Relaxed structures from a DFT study of vanadium (V, which isn't a vacancy) on Mo's site in MoTe2 (P63/mmc)

They can include metastable forms and reference structures, such as a clean host or a free molecule. Learned potentials proposed many of the starting structures, and made any amorphous part.

A periodic cell (Mo17Te36V, charge +1), relaxed in r2SCAN+rVV10 with forces of up to 0.21 eV/Å left:
54
Lattice="10.6266 0 0 5.3133 9.2029 0 0 0 14.1809" pbc="T T T"
Te 1.766 1.032 1.739
Te 5.335 1.03 1.697
Te 8.89 1.045 1.744
Te 3.551 4.098 1.703
Te 7.102 4.106 1.704
Te 10.63 4.084 1.737
Te 5.332 7.167 1.705
Te 8.878 7.174 1.692
Te 12.411 7.176 1.696
Mo 3.58 2.042 3.475
V 10.634 2.045 3.473
Mo 7.067 2.057 3.48
Mo 5.317 5.112 3.483
Mo 8.856 5.15 3.479
Mo 12.412 5.144 3.475
Mo 7.116 8.156 3.478
Mo 10.638 8.187 3.483
Mo 14.169 8.159 3.479
Te 1.766 1.027 5.25
Te 5.332 1.026 5.301
Te 8.88 1.035 5.264
Te 3.55 4.094 5.285
Te 7.099 4.103 5.289
Te 10.63 4.08 5.252
Te 5.332 7.162 5.287
Te 8.879 7.171 5.298
Te 12.411 7.171 5.298
Te 3.558 2.054 8.891
Te 7.1 2.055 8.892
Te 10.64 2.052 8.887
Te 5.328 5.121 8.894
Te 8.869 5.122 8.889
Te 12.412 5.122 8.891
Te 7.099 8.186 8.889
Te 10.643 8.189 8.894
Te 14.185 8.189 8.891
Mo 1.787 1.032 10.694
Mo 5.33 1.035 10.698
Mo 8.871 1.034 10.697
Mo 3.556 4.101 10.699
Mo 7.104 4.101 10.7
Mo 10.641 4.1 10.693
Mo 5.33 7.171 10.699
Mo 8.871 7.169 10.699
Mo 12.416 7.17 10.699
Te 3.548 2.048 12.478
Te 7.095 2.049 12.481
Te 10.634 2.05 12.475
Te 5.321 5.117 12.476
Te 8.87 5.119 12.48
Te 12.402 5.118 12.477
Te 7.095 8.189 12.481
Te 10.638 8.187 12.476
Te 14.178 8.188 12.48

A periodic cell (Mo17Te36V, charge +1, net moment 2 μB), relaxed in r2SCAN+rVV10:
54
Lattice="10.6266 0 0 5.3133 9.2029 0 0 0 14.1809" pbc="T T T"
Te 5.307 1.023 1.748
Te 8.871 7.164 1.747
Te 12.391 7.152 1.744
Te 1.759 1.028 1.781
Te 8.867 1.029 1.797
Te 3.555 4.099 1.75
Te 7.092 4.095 1.757
Te 10.626 4.08 1.778
Te 5.32 7.168 1.759
Mo 3.55 2.067 3.558
Mo 7.039 2.05 3.563
V 10.638 2.054 3.558
Mo 5.322 5.121 3.555
Mo 8.854 5.142 3.561
Mo 12.417 5.111 3.558
Mo 14.141 8.138 3.558
Mo 7.115 8.16 3.56
Mo 10.634 8.182 3.554
Te 1.757 1.03 5.323
Te 8.871 1.034 5.308
Te 10.625 4.079 5.326
Te 5.304 1.023 5.357
Te 3.559 4.103 5.357
Te 7.093 4.097 5.353
Te 5.318 7.169 5.35
Te 8.872 7.168 5.361
Te 12.392 7.152 5.361
Te 3.54 2.041 8.826
Te 7.085 2.04 8.825
Te 10.625 2.041 8.828
Te 5.314 5.111 8.828
Te 8.858 5.11 8.825
Te 12.395 5.109 8.826
Te 7.084 8.18 8.826
Te 10.626 8.179 8.829
Te 14.168 8.18 8.826
Mo 1.774 1.026 10.618
Mo 5.316 1.028 10.616
Mo 8.857 1.025 10.618
Mo 3.544 4.093 10.615
Mo 7.09 4.092 10.614
Mo 10.63 4.093 10.617
Mo 5.316 7.165 10.616
Mo 8.856 7.16 10.615
Mo 12.403 7.16 10.615
Te 3.54 2.047 12.416
Te 7.083 2.047 12.416
Te 10.623 2.045 12.416
Te 5.312 5.114 12.411
Te 8.854 5.114 12.415
Te 12.397 5.113 12.415
Te 7.083 8.182 12.416
Te 10.625 8.182 12.412
Te 14.166 8.181 12.416

A periodic cell (Mo17Te36V, charge -1), relaxed in r2SCAN+rVV10:
54
Lattice="10.6266 0 0 5.3133 9.2029 0 0 0 14.1809" pbc="T T T"
Te 5.314 1.007 1.743
Te 8.862 7.148 1.747
Te 12.392 7.146 1.738
Te 1.747 1.017 1.784
Te 8.878 1.023 1.789
Te 3.541 4.076 1.759
Te 7.087 4.08 1.753
Te 10.626 4.054 1.787
Te 5.314 7.142 1.759
Mo 3.559 2.022 3.545
Mo 7.053 2.035 3.545
V 10.625 2.026 3.545
Mo 5.312 5.091 3.545
Mo 8.841 5.118 3.545
Mo 12.402 5.123 3.545
Mo 7.096 8.142 3.545
Mo 14.145 8.135 3.545
Mo 10.626 8.16 3.545
Te 1.747 1.017 5.306
Te 5.314 1.006 5.347
Te 8.879 1.022 5.301
Te 3.541 4.076 5.332
Te 7.088 4.08 5.337
Te 10.627 4.054 5.305
Te 5.314 7.143 5.332
Te 8.862 7.148 5.343
Te 12.393 7.146 5.353
Te 3.539 2.03 8.839
Te 7.082 2.03 8.84
Te 10.624 2.03 8.84
Te 5.31 5.097 8.841
Te 8.853 5.097 8.84
Te 12.395 5.096 8.84
Te 7.081 8.166 8.84
Te 10.624 8.166 8.843
Te 14.167 8.166 8.839
Mo 1.774 1.012 10.635
Mo 5.316 1.015 10.636
Mo 8.858 1.012 10.636
Mo 3.544 4.079 10.636
Mo 7.087 4.08 10.636
Mo 10.629 4.08 10.636
Mo 5.316 7.148 10.636
Mo 8.857 7.146 10.636
Mo 12.402 7.146 10.635
Te 3.539 2.029 12.432
Te 7.083 2.03 12.432
Te 10.625 2.029 12.431
Te 5.311 5.097 12.431
Te 8.852 5.096 12.432
Te 12.395 5.096 12.431
Te 7.081 8.166 12.431
Te 10.624 8.165 12.429
Te 14.167 8.165 12.432

A periodic cell (Mo17Te36V, net moment 1 μB), relaxed in r2SCAN+rVV10:
54
Lattice="10.6266 0 0 5.3133 9.2029 0 0 0 14.1809" pbc="T T T"
Te 5.331 1.028 1.705
Te 3.551 4.098 1.717
Te 7.101 4.104 1.713
Te 5.331 7.166 1.711
Te 8.876 7.171 1.707
Te 12.408 7.173 1.704
Te 1.764 1.038 1.751
Te 8.891 1.044 1.752
Te 10.636 4.08 1.75
Mo 3.577 2.042 3.501
V 10.631 2.045 3.505
Mo 7.067 2.059 3.503
Mo 5.322 5.117 3.503
Mo 8.856 5.142 3.504
Mo 12.41 5.144 3.502
Mo 7.108 8.16 3.504
Mo 10.64 8.188 3.505
Mo 14.173 8.156 3.502
Te 1.769 1.033 5.268
Te 5.329 1.027 5.313
Te 8.888 1.039 5.268
Te 3.55 4.096 5.294
Te 7.098 4.101 5.301
Te 10.636 4.08 5.268
Te 5.329 7.163 5.303
Te 8.876 7.17 5.31
Te 12.409 7.17 5.313
Te 3.554 2.051 8.875
Te 7.097 2.052 8.876
Te 10.639 2.051 8.875
Te 5.325 5.118 8.879
Te 8.868 5.119 8.876
Te 12.41 5.119 8.876
Te 7.096 8.187 8.876
Te 10.64 8.187 8.88
Te 14.182 8.187 8.876
Mo 1.787 1.034 10.674
Mo 5.329 1.036 10.675
Mo 8.872 1.034 10.674
Mo 3.556 4.1 10.676
Mo 7.102 4.101 10.676
Mo 10.643 4.101 10.673
Mo 5.329 7.17 10.676
Mo 8.87 7.168 10.676
Mo 12.416 7.168 10.676
Te 3.553 2.052 12.469
Te 7.097 2.052 12.468
Te 10.639 2.053 12.466
Te 5.324 5.12 12.466
Te 8.869 5.12 12.468
Te 12.407 5.12 12.469
Te 7.096 8.19 12.468
Te 10.639 8.189 12.465
Te 14.181 8.19 12.469

A periodic cell (Mo17Te36V, net moment 3 μB), relaxed in r2SCAN+rVV10:
54
Lattice="10.6266 0 0 5.3133 9.2029 0 0 0 14.1809" pbc="T T T"
Te 5.339 1.03 1.718
Te 3.534 4.093 1.744
Te 7.095 4.114 1.706
Te 10.633 4.135 1.708
Te 8.913 7.14 1.662
Te 5.33 7.173 1.742
Te 12.394 7.184 1.691
Te 1.745 0.999 1.799
Te 8.891 1.041 1.766
Mo 3.596 2.026 3.514
Mo 7.076 2.099 3.518
V 10.587 2.186 3.516
Mo 5.327 5.111 3.518
Mo 8.844 5.138 3.519
Mo 12.378 5.184 3.514
Mo 7.217 8.054 3.518
Mo 14.127 8.141 3.516
Mo 10.635 8.172 3.518
Te 1.748 0.997 5.24
Te 5.336 1.029 5.322
Te 8.892 1.038 5.275
Te 3.534 4.091 5.29
Te 7.093 4.11 5.333
Te 10.634 4.132 5.33
Te 5.328 7.17 5.297
Te 12.396 7.178 5.346
Te 8.915 7.141 5.377
Te 3.552 2.048 8.86
Te 7.097 2.05 8.864
Te 10.64 2.047 8.863
Te 5.322 5.116 8.866
Te 8.867 5.115 8.868
Te 12.411 5.117 8.865
Te 7.097 8.184 8.864
Te 10.641 8.187 8.87
Te 14.183 8.186 8.865
Mo 1.789 1.03 10.662
Mo 5.328 1.038 10.661
Mo 8.873 1.033 10.662
Mo 3.557 4.095 10.662
Mo 7.099 4.097 10.662
Mo 10.645 4.096 10.661
Mo 5.331 7.166 10.663
Mo 8.871 7.166 10.662
Mo 12.419 7.166 10.662
Te 10.643 8.189 12.449
Te 3.553 2.049 12.462
Te 10.641 2.048 12.457
Te 7.098 2.051 12.458
Te 5.322 5.116 12.456
Te 8.87 5.115 12.451
Te 12.411 5.118 12.456
Te 7.098 8.187 12.458
Te 14.184 8.188 12.457

A periodic cell (Mo37Te76V, charge -1), relaxed in r2SCAN+rVV10:
114
Lattice="-12.3977 -9.2029 0 -14.1688 6.1353 0 -7.0844 0 -14.1809" pbc="T T T"
Te -17.734 -8.169 -12.399
Te -26.566 -5.115 -12.429
Te -23.023 -5.112 -12.432
Te -19.484 -5.136 -12.398
Te -15.943 -5.114 -12.43
Te -28.336 -2.049 -12.437
Te -24.794 -2.044 -12.43
Te -21.253 -2.039 -12.437
Te -17.714 -2.042 -12.438
Te -14.173 -2.046 -12.428
Te -10.632 -2.045 -12.438
Te -26.57 1.022 -12.43
Te -23.028 1.028 -12.43
Te -19.482 1.027 -12.429
Te -15.941 1.023 -12.433
Te -12.4 1.02 -12.437
Te -8.836 1.036 -12.398
Te -21.255 4.092 -12.431
Te -17.707 4.089 -12.437
V -19.483 -7.159 -10.636
Mo -15.915 -7.155 -10.636
Mo -28.339 -4.091 -10.636
Mo -24.795 -4.089 -10.636
Mo -21.272 -4.066 -10.635
Mo -17.697 -4.067 -10.635
Mo -14.171 -4.092 -10.635
Mo -26.568 -1.027 -10.636
Mo -23.023 -1.016 -10.636
Mo -19.482 -1.022 -10.636
Mo -15.948 -1.019 -10.635
Mo -12.399 -1.021 -10.636
Mo -8.868 -1.048 -10.636
Mo -24.803 2.049 -10.636
Mo -21.256 2.047 -10.635
Mo -17.706 2.049 -10.635
Mo -14.17 2.038 -10.636
Mo -10.655 2.05 -10.635
Mo -19.472 5.087 -10.636
Te -17.733 -8.169 -8.872
Te -19.484 -5.136 -8.873
Te -8.835 1.035 -8.873
Te -23.025 -5.112 -8.839
Te -15.943 -5.114 -8.84
Te -12.4 -5.115 -8.84
Te -28.337 -2.049 -8.836
Te -24.794 -2.044 -8.842
Te -21.254 -2.037 -8.835
Te -17.715 -2.041 -8.833
Te -14.173 -2.045 -8.843
Te -10.632 -2.044 -8.834
Te -23.027 1.028 -8.841
Te -19.482 1.025 -8.843
Te -15.941 1.023 -8.838
Te -12.4 1.019 -8.834
Te -21.254 4.094 -8.84
Te -17.707 4.09 -8.833
Te -14.168 4.088 -8.844
Te -19.482 -7.157 -5.342
Te -15.94 -7.157 -5.342
Te -12.398 -7.158 -5.342
Te -24.796 -4.09 -5.341
Te -21.254 -4.089 -5.343
Te -17.711 -4.091 -5.342
Te -14.169 -4.088 -5.342
Te -10.627 -4.09 -5.342
Te -23.025 -1.022 -5.341
Te -19.482 -1.022 -5.342
Te -15.939 -1.022 -5.342
Te -12.397 -1.024 -5.341
Te -8.854 -1.021 -5.343
Te -5.312 -1.021 -5.342
Te -21.254 2.045 -5.343
Te -17.711 2.046 -5.342
Te -14.168 2.046 -5.342
Te -10.625 2.045 -5.343
Te -15.94 5.112 -5.342
Mo -14.169 -8.18 -3.545
Mo -23.024 -5.112 -3.545
Mo -19.482 -5.112 -3.545
Mo -15.939 -5.112 -3.545
Mo -12.397 -5.112 -3.546
Mo -8.855 -5.113 -3.545
Mo -24.795 -2.045 -3.545
Mo -21.253 -2.044 -3.545
Mo -17.711 -2.045 -3.545
Mo -14.168 -2.044 -3.544
Mo -10.625 -2.045 -3.545
Mo -7.084 -2.045 -3.546
Mo -19.482 1.023 -3.546
Mo -15.939 1.024 -3.545
Mo -12.397 1.023 -3.546
Mo -8.854 1.023 -3.545
Mo -5.312 1.024 -3.545
Mo -17.71 4.091 -3.545
Mo -14.169 4.091 -3.544
Te -15.939 -7.156 -1.748
Te -12.398 -7.157 -1.749
Te -24.796 -4.09 -1.747
Te -21.253 -4.09 -1.748
Te -17.711 -4.09 -1.749
Te -14.167 -4.091 -1.747
Te -10.627 -4.091 -1.748
Te -7.084 -4.091 -1.749
Te -23.026 -1.023 -1.748
Te -19.482 -1.022 -1.749
Te -15.941 -1.021 -1.748
Te -12.397 -1.022 -1.748
Te -8.854 -1.023 -1.749
Te -5.314 -1.022 -1.749
Te -17.711 2.046 -1.749
Te -14.168 2.045 -1.747
Te -10.627 2.045 -1.749
Te -7.084 2.046 -1.748
Te -15.94 5.114 -1.747

A periodic cell (Mo37Te76V, net moment 1 μB), relaxed in r2SCAN+rVV10:
114
Lattice="-12.3977 -9.2029 0 -14.1688 6.1353 0 -7.0844 0 -14.1809" pbc="T T T"
Te -26.563 -5.115 -12.452
Te -23.024 -5.113 -12.463
Te -15.941 -5.115 -12.464
Te -28.322 -2.05 -12.465
Te -10.644 -2.054 -12.471
Te -24.791 -2.047 -12.456
Te -21.255 -2.035 -12.464
Te -17.712 -2.037 -12.463
Te -14.176 -2.048 -12.452
Te -26.57 1.018 -12.457
Te -23.024 1.027 -12.456
Te -19.485 1.025 -12.452
Te -15.942 1.022 -12.461
Te -12.41 1.02 -12.468
Te -21.254 4.1 -12.464
Te -17.694 4.081 -12.466
Te -17.714 -8.172 -12.421
Te -19.484 -5.12 -12.429
Te -8.849 1.03 -12.421
Mo -15.901 -7.157 -10.662
V -19.48 -7.138 -10.669
Mo -28.336 -4.09 -10.659
Mo -24.785 -4.093 -10.659
Mo -21.277 -4.064 -10.662
Mo -17.685 -4.064 -10.662
Mo -14.179 -4.102 -10.661
Mo -8.883 -1.061 -10.666
Mo -26.561 -1.028 -10.659
Mo -23.022 -1.017 -10.66
Mo -19.484 -1.026 -10.66
Mo -15.949 -1.016 -10.66
Mo -12.397 -1.02 -10.663
Mo -24.8 2.044 -10.663
Mo -17.707 2.043 -10.66
Mo -14.174 2.035 -10.66
Mo -10.665 2.047 -10.664
Mo -21.256 2.063 -10.662
Mo -19.459 5.081 -10.665
Te -17.718 -8.172 -8.912
Te -23.02 -5.115 -8.859
Te -19.482 -5.124 -8.901
Te -15.942 -5.114 -8.858
Te -12.4 -5.115 -8.867
Te -10.643 -2.054 -8.858
Te -28.324 -2.048 -8.855
Te -24.789 -2.046 -8.863
Te -21.256 -2.035 -8.859
Te -17.712 -2.038 -8.857
Te -14.173 -2.047 -8.874
Te -23.024 1.03 -8.867
Te -19.485 1.025 -8.868
Te -15.942 1.022 -8.858
Te -12.406 1.017 -8.858
Te -8.847 1.029 -8.914
Te -21.254 4.1 -8.864
Te -17.7 4.081 -8.859
Te -14.163 4.087 -8.869
Te -19.481 -7.159 -5.371
Te -15.942 -7.158 -5.371
Te -12.398 -7.158 -5.367
Te -24.797 -4.091 -5.368
Te -21.253 -4.089 -5.373
Te -17.71 -4.091 -5.372
Te -14.167 -4.09 -5.369
Te -10.625 -4.09 -5.368
Te -23.027 -1.022 -5.37
Te -19.483 -1.022 -5.373
Te -15.939 -1.023 -5.37
Te -12.396 -1.025 -5.369
Te -8.856 -1.021 -5.369
Te -5.311 -1.022 -5.368
Te -21.253 2.045 -5.37
Te -17.71 2.044 -5.369
Te -14.168 2.047 -5.366
Te -10.624 2.044 -5.371
Te -15.941 5.112 -5.365
Mo -14.17 -8.179 -3.572
Mo -23.024 -5.112 -3.575
Mo -19.482 -5.111 -3.576
Mo -15.939 -5.112 -3.574
Mo -12.397 -5.112 -3.572
Mo -8.855 -5.112 -3.572
Mo -24.796 -2.045 -3.572
Mo -21.255 -2.044 -3.576
Mo -17.711 -2.044 -3.577
Mo -14.169 -2.045 -3.573
Mo -10.625 -2.046 -3.572
Mo -7.085 -2.045 -3.574
Mo -19.482 1.023 -3.575
Mo -15.939 1.022 -3.573
Mo -12.395 1.023 -3.573
Mo -8.855 1.024 -3.573
Mo -5.313 1.025 -3.573
Mo -17.711 4.089 -3.571
Mo -14.169 4.092 -3.569
Te -15.94 -7.156 -1.774
Te -12.398 -7.157 -1.774
Te -24.793 -4.09 -1.772
Te -21.253 -4.089 -1.778
Te -17.711 -4.089 -1.78
Te -14.168 -4.091 -1.775
Te -10.626 -4.092 -1.775
Te -7.083 -4.09 -1.776
Te -23.026 -1.025 -1.777
Te -19.484 -1.023 -1.779
Te -15.941 -1.025 -1.777
Te -12.397 -1.023 -1.777
Te -8.855 -1.022 -1.776
Te -5.314 -1.022 -1.777
Te -17.711 2.042 -1.776
Te -14.168 2.044 -1.776
Te -10.626 2.046 -1.775
Te -7.084 2.05 -1.777
Te -15.943 5.113 -1.773

A periodic cell (Mo17Te36V, charge +1, net moment 2 μB), relaxed in HSE06:
54
Lattice="10.6266 0 0 5.3133 9.2029 0 0 0 14.1809" pbc="T T T"
Te 1.764 1.028 1.8
Te 5.302 1.023 1.769
Te 8.859 1.025 1.817
Te 3.556 4.102 1.776
Te 7.096 4.097 1.782
Te 10.626 4.087 1.798
Te 12.387 7.149 1.762
Te 5.321 7.169 1.783
Te 8.875 7.17 1.76
Mo 7.03 2.044 3.557
Mo 3.553 2.065 3.554
V 10.637 2.054 3.554
Mo 5.325 5.12 3.554
Mo 12.416 5.114 3.555
Mo 8.857 5.151 3.556
Mo 14.131 8.133 3.554
Mo 7.12 8.161 3.555
Mo 10.632 8.181 3.554
Te 1.762 1.029 5.306
Te 5.301 1.022 5.34
Te 8.863 1.027 5.29
Te 3.557 4.101 5.334
Te 7.096 4.096 5.328
Te 10.626 4.085 5.309
Te 12.388 7.148 5.346
Te 5.321 7.168 5.325
Te 8.875 7.17 5.348
Te 7.084 2.042 8.85
Te 3.54 2.043 8.851
Te 10.625 2.042 8.852
Te 5.315 5.113 8.854
Te 8.857 5.112 8.85
Te 12.396 5.11 8.85
Te 7.084 8.18 8.851
Te 10.626 8.179 8.854
Te 14.168 8.18 8.85
Mo 1.775 1.026 10.621
Mo 5.317 1.029 10.62
Mo 8.857 1.025 10.62
Mo 3.545 4.093 10.619
Mo 7.091 4.093 10.619
Mo 10.63 4.094 10.62
Mo 5.317 7.165 10.62
Mo 8.857 7.161 10.62
Mo 12.403 7.16 10.62
Te 3.54 2.046 12.389
Te 7.083 2.045 12.389
Te 10.624 2.045 12.389
Te 5.314 5.114 12.385
Te 8.855 5.113 12.389
Te 12.396 5.112 12.388
Te 7.084 8.181 12.389
Te 10.626 8.181 12.386
Te 14.166 8.181 12.39

A periodic cell (Mo17Te36V, net moment 1 μB), relaxed in HSE06:
54
Lattice="10.6266 0 0 5.3133 9.2029 0 0 0 14.1809" pbc="T T T"
Te 5.34 1.022 1.729
Te 7.096 4.101 1.74
Te 5.327 7.163 1.738
Te 8.877 7.17 1.724
Te 12.409 7.185 1.727
Te 1.775 1.022 1.773
Te 8.884 1.039 1.763
Te 3.542 4.093 1.757
Te 10.631 4.098 1.772
Mo 3.592 2.023 3.514
V 10.621 2.041 3.516
Mo 7.074 2.064 3.517
Mo 5.317 5.115 3.516
Mo 8.842 5.151 3.517
Mo 12.401 5.169 3.515
Mo 7.111 8.143 3.517
Mo 10.639 8.187 3.517
Mo 14.181 8.159 3.516
Te 1.779 1.02 5.259
Te 5.34 1.022 5.302
Te 8.883 1.037 5.27
Te 3.543 4.092 5.272
Te 7.095 4.1 5.291
Te 10.631 4.098 5.261
Te 5.326 7.161 5.293
Te 8.879 7.171 5.308
Te 12.41 7.183 5.304
Te 3.554 2.052 8.893
Te 7.097 2.053 8.893
Te 10.639 2.052 8.893
Te 5.324 5.119 8.897
Te 8.868 5.12 8.893
Te 12.41 5.12 8.893
Te 7.097 8.188 8.894
Te 10.64 8.188 8.896
Te 14.182 8.188 8.894
Mo 1.788 1.034 10.663
Mo 5.33 1.037 10.663
Mo 8.872 1.034 10.663
Mo 3.557 4.1 10.664
Mo 7.102 4.101 10.664
Mo 10.643 4.102 10.662
Mo 5.33 7.17 10.664
Mo 8.872 7.169 10.664
Mo 12.416 7.168 10.664
Te 3.554 2.051 12.435
Te 7.098 2.052 12.435
Te 10.639 2.052 12.432
Te 5.324 5.119 12.432
Te 8.87 5.12 12.434
Te 12.409 5.12 12.435
Te 7.097 8.19 12.435
Te 10.64 8.189 12.432
Te 14.182 8.189 12.435

A periodic cell (Mo17Te36V, charge -1), relaxed in HSE06:
54
Lattice="10.6266 0 0 5.3133 9.2029 0 0 0 14.1809" pbc="T T T"
Te 1.746 1.017 1.806
Te 5.313 1.006 1.765
Te 8.877 1.022 1.811
Te 3.54 4.075 1.781
Te 7.087 4.08 1.775
Te 10.626 4.053 1.809
Te 5.313 7.142 1.781
Te 8.861 7.147 1.769
Te 12.391 7.145 1.76
Mo 3.559 2.023 3.545
Mo 7.053 2.036 3.545
V 10.625 2.026 3.545
Mo 5.313 5.092 3.545
Mo 8.841 5.119 3.545
Mo 12.403 5.124 3.545
Mo 7.096 8.143 3.545
Mo 14.146 8.136 3.545
Mo 10.626 8.161 3.545
Te 1.746 1.017 5.284
Te 5.313 1.006 5.325
Te 8.878 1.022 5.279
Te 3.54 4.075 5.31
Te 7.087 4.079 5.315
Te 10.626 4.053 5.283
Te 5.313 7.142 5.31
Te 8.862 7.147 5.321
Te 12.392 7.146 5.331
Te 3.54 2.03 8.861
Te 7.083 2.031 8.862
Te 10.625 2.031 8.862
Te 5.311 5.098 8.863
Te 8.854 5.097 8.862
Te 12.396 5.097 8.862
Te 7.082 8.166 8.862
Te 10.625 8.167 8.865
Te 14.168 8.167 8.861
Mo 1.773 1.012 10.635
Mo 5.315 1.014 10.636
Mo 8.857 1.012 10.636
Mo 3.544 4.078 10.636
Mo 7.086 4.079 10.636
Mo 10.628 4.079 10.636
Mo 5.315 7.147 10.636
Mo 8.856 7.146 10.636
Mo 12.402 7.146 10.635
Te 3.539 2.03 12.411
Te 7.084 2.03 12.411
Te 10.625 2.03 12.409
Te 5.311 5.097 12.409
Te 8.854 5.097 12.41
Te 12.396 5.097 12.409
Te 7.082 8.166 12.409
Te 10.626 8.165 12.407
Te 14.168 8.166 12.41

A periodic cell (Mo17Te36V, charge +1), relaxed in HSE06:
54
Lattice="10.6266 0 0 5.3133 9.2029 0 0 0 14.1809" pbc="T T T"
Te 5.329 1.03 1.712
Te 3.555 4.101 1.717
Te 7.101 4.106 1.719
Te 5.332 7.166 1.719
Te 8.877 7.173 1.71
Te 12.41 7.171 1.712
Te 1.761 1.041 1.764
Te 8.894 1.046 1.761
Te 10.637 4.076 1.764
Mo 3.573 2.049 3.473
V 10.626 2.041 3.474
Mo 7.068 2.055 3.474
Mo 5.318 5.113 3.477
Mo 8.852 5.148 3.477
Mo 12.414 5.137 3.474
Mo 7.112 8.155 3.476
Mo 10.641 8.188 3.478
Mo 14.169 8.158 3.474
Te 1.765 1.034 5.214
Te 8.886 1.038 5.218
Te 3.551 4.096 5.249
Te 7.097 4.102 5.249
Te 10.635 4.077 5.214
Te 5.329 7.16 5.249
Te 5.327 1.028 5.261
Te 8.879 7.171 5.263
Te 12.409 7.168 5.262
Te 3.555 2.051 8.925
Te 7.098 2.052 8.925
Te 10.639 2.05 8.923
Te 5.326 5.118 8.929
Te 8.868 5.119 8.925
Te 12.412 5.118 8.925
Te 7.097 8.186 8.926
Te 10.641 8.187 8.928
Te 14.183 8.186 8.926
Mo 1.789 1.035 10.699
Mo 5.33 1.036 10.701
Mo 8.873 1.035 10.7
Mo 3.557 4.101 10.703
Mo 7.103 4.101 10.703
Mo 10.644 4.101 10.698
Mo 5.33 7.17 10.703
Mo 8.872 7.17 10.702
Mo 12.417 7.169 10.701
Te 3.551 2.051 12.465
Te 7.096 2.052 12.464
Te 10.638 2.053 12.462
Te 5.323 5.12 12.463
Te 8.87 5.12 12.463
Te 12.404 5.12 12.465
Te 7.095 8.192 12.463
Te 10.639 8.19 12.461
Te 14.179 8.191 12.464

A periodic cell (Mo17Te36V, charge +1, net moment 2 μB), relaxed in DD-RSH-CAM with forces of up to 0.10 eV/Å left:
54
Lattice="10.6266 0 0 5.3133 9.2029 0 0 0 14.1809" pbc="T T T"
Te 8.874 7.184 1.722
Te 1.807 0.982 1.768
Te 5.336 1.018 1.767
Te 8.877 1.016 1.78
Te 3.504 4.072 1.801
Te 7.083 4.105 1.77
Te 10.608 4.159 1.787
Te 5.314 7.138 1.77
Te 12.399 7.187 1.751
V 10.65 2.048 3.549
Mo 3.573 1.988 3.558
Mo 7.064 2.061 3.555
Mo 5.302 5.087 3.555
Mo 8.801 5.203 3.555
Mo 12.373 5.19 3.557
Mo 7.114 8.109 3.554
Mo 14.165 8.138 3.557
Mo 10.633 8.18 3.556
Te 1.804 0.982 5.339
Te 5.339 1.018 5.344
Te 8.882 1.018 5.326
Te 3.504 4.073 5.312
Te 7.083 4.103 5.339
Te 10.61 4.153 5.32
Te 5.315 7.138 5.34
Te 8.874 7.179 5.388
Te 12.399 7.187 5.361
Te 3.541 2.042 8.844
Te 7.084 2.043 8.845
Te 10.626 2.045 8.847
Te 5.31 5.109 8.848
Te 8.854 5.111 8.845
Te 12.395 5.112 8.843
Te 7.083 8.18 8.848
Te 10.628 8.182 8.85
Te 14.169 8.18 8.846
Mo 1.776 1.026 10.62
Mo 5.317 1.031 10.618
Mo 8.86 1.026 10.619
Mo 3.542 4.092 10.618
Mo 7.088 4.092 10.619
Mo 10.629 4.096 10.619
Mo 5.316 7.162 10.619
Mo 8.858 7.161 10.619
Mo 12.404 7.16 10.619
Te 3.541 2.045 12.394
Te 7.084 2.045 12.394
Te 10.626 2.046 12.393
Te 5.309 5.11 12.39
Te 8.854 5.113 12.392
Te 12.394 5.113 12.394
Te 7.082 8.18 12.393
Te 10.627 8.182 12.389
Te 14.168 8.18 12.393

A periodic cell (Mo17Te36V, net moment 1 μB), relaxed in DD-RSH-CAM:
54
Lattice="10.6266 0 0 5.3133 9.2029 0 0 0 14.1809" pbc="T T T"
Te 5.332 1.015 1.729
Te 8.852 1.019 1.75
Te 8.884 7.175 1.72
Te 12.399 7.183 1.724
Te 1.794 1.003 1.763
Te 3.549 4.098 1.768
Te 7.106 4.095 1.756
Te 10.627 4.128 1.762
Te 5.327 7.172 1.754
Mo 3.603 2.027 3.526
Mo 7.057 2.044 3.527
V 10.62 2.042 3.529
Mo 5.327 5.119 3.526
Mo 8.851 5.177 3.527
Mo 12.413 5.181 3.527
Mo 7.137 8.138 3.527
Mo 10.637 8.184 3.527
Mo 14.154 8.152 3.526
Te 1.798 1.002 5.293
Te 5.333 1.014 5.325
Te 8.851 1.018 5.306
Te 3.551 4.096 5.285
Te 7.105 4.095 5.298
Te 10.626 4.127 5.294
Te 5.327 7.171 5.3
Te 8.885 7.175 5.335
Te 12.4 7.181 5.331
Te 3.554 2.052 8.875
Te 7.097 2.053 8.876
Te 10.638 2.052 8.877
Te 5.325 5.12 8.879
Te 8.868 5.12 8.876
Te 12.41 5.12 8.875
Te 7.097 8.188 8.877
Te 10.64 8.188 8.88
Te 14.182 8.187 8.877
Mo 1.788 1.034 10.652
Mo 5.33 1.037 10.652
Mo 8.871 1.034 10.652
Mo 3.557 4.1 10.653
Mo 7.102 4.101 10.652
Mo 10.643 4.102 10.652
Mo 5.33 7.17 10.653
Mo 8.87 7.168 10.652
Mo 12.417 7.167 10.653
Te 3.554 2.052 12.429
Te 7.097 2.053 12.428
Te 10.639 2.052 12.427
Te 5.325 5.119 12.426
Te 8.869 5.119 12.428
Te 12.41 5.119 12.429
Te 7.097 8.189 12.428
Te 10.64 8.188 12.424
Te 14.182 8.188 12.428
